Calculated properties

formula	symmetry	case	theory	remark	result	experiment
Sb6Se2Te7	C2/m	sheet, 1 layer	PET-OMat-S+D3(BJ) (machine-learned potential)	-	formation energy -0.08 eV per atom	-
GaIn2PAs2	I-4m2	(100) surface, 8.4 Å film	revPBE+D3	-	electron affinity 3.92 eV	-
Si₂GeN₄	P2₁/m	(010) face, 5.9 Å film	PBE0@PBE	-	calculated band gap 3.73 eV	-
HoN	Fm-3m	-	LAK	not the ground state	largest spin moment on one atom 3.870 μB	ordered moment 8.9 μB (rock salt, for Ho)
cubic PdSe₂	-	(100) face, 6.2 Å film	r2SCAN	doubtful: so small a gap may close between the k-points	calculated band gap 0.08 eV	bulk PdSe2 (layered pentagonal, Pbca): band gap 0.5 eV (optical transmission and reflection)
willemite-II Si₃N₄	I-43d	-	HSE06	-	calculated widest gap near the Fermi level 5.418 eV; calculated gap between filled and empty levels 5.418 eV	Si3N4 (amorphous): band gap 5.0 eV (298 K)
Ti4Si3Ge	Fmmm	neutral Si vacancy (next to 2 Ge, 2 Si and 8 Ti), 32-atom cell	r2SCAN	-	density of states within about 0.4 eV of the Fermi level 0.641 states/eV per atom	-
wurtzite GaSb	P6₃mc	(10-10) face, 7.6 Å film	PBE	-	surface energy 0.37 J/m²	-
AlB₃N₄	Cm	-	PET-MAD-S 1.6+D3(BJ) (machine-learned potential)	-	energy of mixing from BN and AlN in the P63mc structure 301.0 meV/atom	-
SnGe₅Si₂	P3m1	-	PBEsol	-	density of states within about 0.4 eV of the Fermi level 0.104 states/eV per atom	-
NiPdGe	Amm2	-	PBE	-	bulk modulus 159 GPa	-
ThNiIn	P-62m	(10-10) surface, 12.5 Å film	r2SCAN	-	surface energy 1.48 J/m²	-
Sc2Ge2Te5	P-3m1	Sb substituting for Te (next to 6 Ge), 1 in 20	rev-vdW-DF2	-	substitution energy 0.63 eV	-
MnP-type PtSi	-	(010) face, 9.0 Å film	PBEsol	-	work function 5.05 eV	PtSi (Pnma): work function 5.4 eV (approximate mid-value of reported values)
Zn₃Hg₂PbSe₆	Cm	As-for-Se substitution (site 6 of 6), 5.56% As	PBE	-	lattice constant a 15.25 Å; lattice constant b 4.152 Å; lattice constant c 11.35 Å; mean distance from the doped site to its 4 nearest neighbours 2.468 Å; change in volume per atom -0.040 %	-
PdNi2	I4/mmm	Au substituting for Ni, 1 in 18	PBE	-	density of states within about 0.4 eV of the Fermi level 1.478 states/eV per atom; spin polarisation near the Fermi level -64.43 %; net spin moment of the cell 14.34 μB; largest spin moment on one atom 0.761 μB	-
CsRbO2	Imm2	(100) surface, 10.5 Å film	PBE+D4	-	electron affinity 1.11 eV	-
TiGeO₄	Cmmm	(010) face, 6.5 Å film	BLYP	doubtful: it includes the strain energy of another functional's geometry	surface energy 0.47 J/m²	-
Al₃Co	P4/mmm	Zn-for-Co substitution, 1 in 8	r2SCAN	-	density of states within about 0.4 eV of the Fermi level 0.434 states/eV per atom	-
Sn₈AuPt	C222	-	PBE	-	lattice constant a 6.558 Å; lattice constant b 11.73 Å; lattice constant c 6.614 Å; density 8.758 g/cm³; mean distance to the nearest neighbour 2.838 Å; shortest distance between two atoms 2.827 Å	-
SnCs₂Br₂I₄	Imm2	-	SevenNet-0+D3(BJ) (machine-learned potential)	-	formation energy -1.37 eV per atom	-
Li₂SeS	P6₃mc	-	r2SCAN	-	electron effective mass 0.42 electron masses	-
TiGeSi2N4O2	P1	-	HSE06	-	calculated band gap 4.06 eV	-
HfTeSe	P3m1	-	HSE06	-	calculated band gap 0.00 eV	-